Simulation summary

- ScAlN2 in P3m1: PET-OMAD-S (machine-learned potential) (remark: without LO-TO splitting) top optical phonon 666 cm⁻¹
- Ni3Pd2PtRu2 in Pmm2, no. 25: PET-OMat-S (machine-learned potential) (remark: without LO-TO splitting) top optical phonon 226 cm⁻¹
- PbCdNiFe in P4mm, no. 99: PET-OMat-S (machine-learned potential) (remark: without LO-TO splitting) top optical phonon 167 cm⁻¹
- lithium indium diselenide in P-4m2, no. 115: optB88-vdW (remark: without LO-TO splitting) top optical phonon 362 cm⁻¹
- AgCo3Nb2 in R-3m, no. 166: MACE-MPA-0 (machine-learned potential) (remark: without LO-TO splitting) top optical phonon 315 cm⁻¹
- Cd5MgS6 in P3m1, no. 156: PET-OMAD-S+D3(BJ) (machine-learned potential) (remark: without LO-TO splitting) top optical phonon 375 cm⁻¹
- C15 V2Ta in Fd-3m, no. 227, +2% uniaxial strain along [001]: AM05 (remark: without LO-TO splitting) top optical phonon 373 cm⁻¹
- MoPt2-type Ni2V, -1% uniaxial strain along [100]: DFT-r2SCAN (remark: without LO-TO splitting) top optical phonon 283 cm⁻¹
- rocksalt tin antimonide: DFT-PBEsol (remark: without LO-TO splitting) top optical phonon 87 cm⁻¹
- silicon, at 1.5 GPa: DFT-PBEsol (remark: without LO-TO splitting) top optical phonon 516 cm⁻¹ [lab value: Si (diamond cubic, Fd-3m) at ambient pressure: highest zone-centre phonon = 520 cm⁻¹ (single crystal, micro-Raman)]
- Al2Cu2Sn2Au3 in P3m1, no. 156: SevenNet-0 (machine-learned potential) (remark: without LO-TO splitting) top optical phonon 253 cm⁻¹
- GaInPAs in P-4m2, no. 115, +1.5% biaxial strain in the (001) plane: PET-MAD-S 1.6 (machine-learned potential) (remark: without LO-TO splitting) top optical phonon 333 cm⁻¹
- B2 WMo in Pm-3m: DFT-PBEsol (remark: without LO-TO splitting) top optical phonon 188 cm⁻¹
- ZrSc2BaO6 in P21/c, no. 14: MACE-MPA-0 (machine-learned potential) (remark: without LO-TO splitting) top optical phonon 788 cm⁻¹
- InAg2Ni in P3m1, no. 156: DFT-PBEsol (remark: without LO-TO splitting) top optical phonon 236 cm⁻¹
- TiTe2, sheet: DFT-PBE (remark: without LO-TO splitting) top optical phonon 261 cm⁻¹
- spinel hafnium(IV) nitride: DFT-PBE (remark: without LO-TO splitting) top optical phonon 790 cm⁻¹
- AlInGaN3 in Imm2, no. 44: PET-OMat-S (machine-learned potential) (remark: without LO-TO splitting) top optical phonon 604 cm⁻¹
- cubic rhenium trioxide: PET-OMat-S (machine-learned potential) (remark: without LO-TO splitting) top optical phonon 682 cm⁻¹
- tetragonal rutile tin dioxide, +2.4% shear strain between [100] and [001]: PET-MAD-S 1.6 (machine-learned potential) (remark: without LO-TO splitting) top optical phonon 760 cm⁻¹ [lab value: unstrained SnO2 (rutile, P42/mnm): highest zone-centre phonon = 779.5 cm⁻¹ (powder, 80 K, Raman spectroscopy)]
- NaPF4 in R-3m, no. 166: DFT (LDA) (remark: without LO-TO splitting) top optical phonon 459 cm⁻¹
- δ-niobium nitride, at 4 GPa: rVV10 (remark: without LO-TO splitting) top optical phonon 379 cm⁻¹
- Ti2SiGe in C2/m, +2.4% biaxial strain in the (001) plane, other dimensions held: PET-MAD-S 1.6 (machine-learned potential) (remark: without LO-TO splitting) top optical phonon 340 cm⁻¹
- ZnCdSSe in P3m1, no. 156, +3.6% uniaxial strain along [0001]: DFT (LDA) (remark: without LO-TO splitting) top optical phonon 269 cm⁻¹